DFT results

With HSE06@PBE, we obtain for WSSe (space group P-6m2) a calculated E_g of 0.8 eV. In experiments on WSSe (P3m1), the optical gap is 1.9 eV (film, 1 layer, 0 K, photoluminescence).
With PET-MAD-S 1.6 (machine-learned potential), we obtain for w-InN a lowest optical phonon frequency at Γ (imaginary shown as negative) of 87.64 cm^-1.
With PBEsol, we obtain for Sr2RuFeO6 (space group P4/mmm) an enthalpy of formation of -2.0 eV/atom.
With PBEsol, we obtain for HgBe3S2Se2 (space group Pmm2) a cell volume per atom of 18 Å^3/atom.
With WC, we obtain for AgInW2O8 (space group P2/c) a calculated E_g^dir of 2.036 eV. Experiment gives AgInW2O8 (P2/c) a band gap of 3.12 eV (nanostructure, UV-vis diffuse reflectance).
Calculations on MgCd3Zn2S6 (space group P3m1) (uniaxial strain ∥ [1-100]: -0.75%) with PBE yield a length of lattice vector a of 4.018 Å, a lattice parameter c of 19.98 Å, a volumetric mass density of 4.050 g/cm^3, an average nearest-neighbor distance of 2.449 Å, a minimum first-shell coordination distance d_min of Mg of 2.458 Å and a d_max from Mg to its first coordination shell of 2.462 Å.
With rVV10, we obtain for MoPBr (space group P-6m2) an electronic DOS in a window of about ±0.2 eV centered on the Fermi energy of 1.104 states/eV per atom.
With PBE+U, we obtain for Sr2GeMnO6 (space group P-3m1) (at 6 GPa) (remark: not the ground state) a total magnetic moment per atom of 0.3 μ_B/atom.
Calculations on Ti3SnO8 (space group C2/m) (-1.2% isotropic strain within the (001) plane) with LDA yield a hole conductivity effective mass (directional harmonic mean) of 2.518 mₑ, a strain energy of 2.893 meV per atom and a mean in-plane stress σ_∥ (positive = tensile) of -3.473 GPa.
Calculations on Ca4SnPbO8 (space group P2/m) (-3% biaxial strain in the (100) plane, other dimensions held) with PBE (remark: doubtful) yield a hole conductivity effective mass (directional harmonic mean) of 1.917 mₑ.
Calculations on PbSi4C5 (space group R3m) (+1.2% isotropic strain within the (0001) plane) with GFN1-xTB (tight binding) yield a m_e* of 0.43 mₑ.
Calculations on Ga2AlN3 (space group P6_3mc) with PET-OMat-S+D3(BJ) (machine-learned potential) yield an energy relative to the P3m1 ordering with 33% unlike pairs of 0.086 meV per atom.
Calculations on PbMgS2 (space group R3m) (at 6 GPa) with rev-vdW-DF2 yield a calculated E_g of 0.9 eV.
Calculations on CsCl-type RbBr with PBE yield a hole conductivity effective mass (directional harmonic mean) of 1.295 mₑ.
Calculations on monoclinic LaTaO4 (uniaxial strain ∥ [010]: +1%) with PET-OMAD-S (machine-learned potential) yield a cell volume per atom of 14 Å^3/atom. In the lab, unstrained LaTaO4 (P21/c) shows a volume of 13.58 Å³/atom (diffraction).
With PET-OMat-S (machine-learned potential), we obtain for CsSnI2Br perovskite (space group P4/mmm) (uniaxial strain ∥ [100]: +2%) a strain energy of 1.976 meV per atom and a σ (uniaxial, tension positive) of 0.656 GPa.
With PBE, we obtain for RbO4Cl (space group F-43m) (+2.4% isotropic strain within the (001) plane) a strain energy of 0.974 meV per atom and a mean in-plane stress σ_∥ (positive = tensile) of 0.403 GPa.
With r2SCAN, we obtain for HgSiSb2 (space group R3m) (external pressure of 4.5 GPa) an electronic DOS in a window of about ±0.2 eV centered on the Fermi energy of 0.349 states/eV per atom.
Calculations on Ti2VCN2 (space group C2/m) (-1.5% isotropic strain within the (100) plane) with PW91 yield an electronic DOS in a window of about ±0.4 eV centered on the Fermi energy of 0.428 states/eV per atom.
With MACE-MPA-0 (machine-learned potential), we obtain for NbCo6Ge6 (space group P6/mmm) an incompressibility of 176 GPa.
Calculations on Co2RhNiP2 (space group P-62m) (external pressure of 10 GPa) with CHGNet 0.3.0 (machine-learned potential) yield a cell volume per atom of 11 Å^3/atom.
Calculations on LiBiTi2O6 (space group Pmm2) (+1.2% uniaxial strain along [100]) with PBE yield a strain energy of 0.585 meV per atom and a σ (uniaxial, tension positive) of 1.138 GPa.
With PBE, we obtain for alpha-Ga4GeO8 (space group C2/m) a hole conductivity effective mass (directional harmonic mean) of 3.210 mₑ.
Calculations on In7N2P3As2 (space group Cm) (-1.5% isotropic strain within the (010) plane) with MACE-MPA-0+D3(BJ) (machine-learned potential) yield a cell volume per atom of 23 Å^3/atom.